crystal; space group; measured; theory; result
omeiite (OsAs2); Pnnm; -; r2SCAN meta-GGA; energy offset between the first and second valence bands 0.00 eV
rhombohedral BiSiTe3; R-3; band gap 0.25 eV (infrared absorption edge); GW (G0W0 from r²SCAN); calculated band gap 1.4 eV
orthorhombic BaPd2Bi; Pmmn; -; r²SCAN+rVV10; "bismuth 6p occupation number per atom 3.9; bismuth 6p band centre (filled states only, Fermi level at zero) -2.98 eV"
triclinic CuBr3; P-1; -; r²SCAN+rVV10; "optical dielectric constant (real part, 633 nm) -1.9; imaginary permittivity ε″ at 633 nm 7.9"